Calculated properties

CaIrSi3 (I4mm, no. 107) | DFT-PBE | formation energy: -0.6 eV/atom
GaAl2N3 (P3m1) | r2SCAN0 | computed band gap: 5.3 eV; vs measured: GaAl2N3 (alloy, P63mc): band gap = 4.87 eV (film, optical transmittance and reflectance)
Cr2O3 (R-3c, no. 167), (0001) biaxial strain, ε = -2% | DFT-PBEsol | strain normal to the (0001) plane: 2.180 %
ordered Sc0.5Ga0.5N (P4/mmm, no. 123) | hybrid DFT (HSE06) | computed band gap: 0.7 eV
Hg2Cd4Se3Te3 (P3m1, no. 156) | Stillinger-Weber (force field) (remark: without LO-TO splitting) | highest zone-center phonon frequency: 245 cm-1
RuCoAl2 (P4/mmm) | DFT (r2SCAN) | volume: 12 Å³/atom
InScNP (P3m1, no. 156) | PET-OMat-S (machine-learned potential) (remark: without LO-TO splitting) | highest zone-center phonon frequency: 457 cm-1
TiO2 (Pnma), +0.75% shear strain between [100] and [010] | DFT-PBE | hole mass (harmonic mean over directions): 2.873 m_e | energy relative to the unstrained cell: 0.201 meV/atom | shear stress: 0.159 GPa; vs measured: unstrained TiO2 (anatase, I41/amd): hole mass = 0.8 m_e
Nb4WSi (P4/mcc, no. 124), with the lattice vectors of Nb4FeSi | DFT-PBEsol | density of states within about 0.4 eV of the Fermi level: 0.941 states/eV per atom
Zr2Sn2Te3Se5, sheet | DFT (r2SCAN) (remark: doubtful: it includes the strain energy of another functional's geometry) | formation energy: -0.8 eV/atom
ScYN2 (P4/mmm, no. 123) | r2SCAN0 | computed band gap: 1.9 eV
K4ZnP2 (R-3m) | DFT-PBEsol | lattice constant a: 5.580 Å | lattice constant c: 25.94 Å | density: 2.021 g/cm³ | mean distance to the nearest neighbour: 2.811 Å; vs measured: a = 5.664, c = 26.101 Å (diffraction)
GaTe, sheet, +4% uniaxial strain in its plane, at right angles to a shortest lattice vector, other dimensions held | DFT-PBEsol | hole mass (harmonic mean over directions): 0.351 m_e | energy relative to the unstrained cell: 7.028 meV/atom | uniaxial stress, positive in tension: 1.506 N/m
ordered Mg0.25Cd0.25Hg0.5Se (Pmm2, no. 25) | HSE06@PBE | computed smallest direct gap: 1.001 eV
Mn2Ge2O7 (C2/m, no. 12) | PBE+U | formation energy: -2.0 eV/atom
ordered Cd0.6Zn0.4S0.8Se0.2 (R3m, no. 160) | revPBE+D3(BJ) | formation energy: -0.7 eV/atom
Na4Ti3NiO8 (R-3m, no. 166) | PBE+U | lattice constant a: 6.062 Å | lattice constant c: 16.36 Å
Mg3NCl3 (Pm-3m) | DFT-PBE | computed smallest direct gap: 2.486 eV
NbWS4 (P-6m2) | rVV10 | elastic constant C33: 61.72 GPa | elastic constant C44: 9.77 GPa
SnSi5C6 (Cm, no. 8), (001) biaxial strain, ε = +1.2% | HSE06@PBE | computed smallest direct gap: 2.071 eV
antifluorite Li2Te (Fm-3m, no. 225) | PET-OMAD-S (machine-learned potential) | volume: 22 Å³/atom; vs measured: volume = 22.93 Å³/atom (diffraction)
Ti3Fe5 (Im-3m), -2% biaxial strain in the (001) plane | DFT-PBEsol | density: 7.460 g/cm³ | mean distance to the nearest neighbour: 2.482 Å | shortest distance from Fe to its first shell of neighbours: 2.482 Å | longest distance from Fe to its first shell of neighbours: 2.482 Å | strain normal to the (001) plane: 1.722 %
InFe3O6 (R3, no. 146), (0001) biaxial strain, ε = +3% | DFT-PBEsol | strain normal to the (0001) plane: -2.990 %
CdI2-type MgBr2 (P-3m1), -1% biaxial strain in the (0001) plane | PBE+D3(BJ) | volume: 26 Å³/atom
SiC (P3m1, no. 156), (10-10) biaxial strain, ε = +3% | DFT-PBE | computed smallest direct gap: 2.766 eV; vs measured: unstrained SiC (cubic, F-43m): smallest direct gap = 6.0 eV (300 K)
La5Si3 (I4/mcm, no. 140), under +2.4% shear between [100] and [001] | AM05 | density of states within about 0.4 eV of the Fermi level: 0.937 states/eV per atom
ScTaO4 (Cmmm), +1.6% biaxial strain in the (001) plane, other dimensions held | MACE-MPA-0+D3(BJ) (machine-learned potential) | energy relative to the unstrained cell: 7.992 meV/atom | mean in-plane stress, positive in tension: 6.420 GPa
CsCl-type ScAl, (001) biaxial strain, ε = -2.4% | DFT-PBEsol | density: 3.226 g/cm³ | mean distance to the nearest neighbour: 2.889 Å | shortest distance from Al to its first shell of neighbours: 2.889 Å | longest distance from Al to its first shell of neighbours: 2.889 Å | strain normal to the (001) plane: 4.176 %
tiemannite (HgSe), (001) biaxial strain, ε = -0.75% | DFT (r2SCAN) | volume: 29 Å³/atom; vs measured: unstrained HgSe (F-43m): volume = 28.07 Å³/atom (diffraction)
α-GeTe (R3m, no. 160), (0001) biaxial strain, ε = -1% | PET-OMat-S (machine-learned potential) | lowest optical phonon at the zone centre (negative if imaginary): 106.4 cm⁻¹
LaCo2BO6 (R32) | DFT-PBE | net magnetic moment: 0.5 μB/atom
ScY2AlO6 (P-6m2, no. 187) | DFT-PBEsol | mean electron effective mass: 0.88 m_e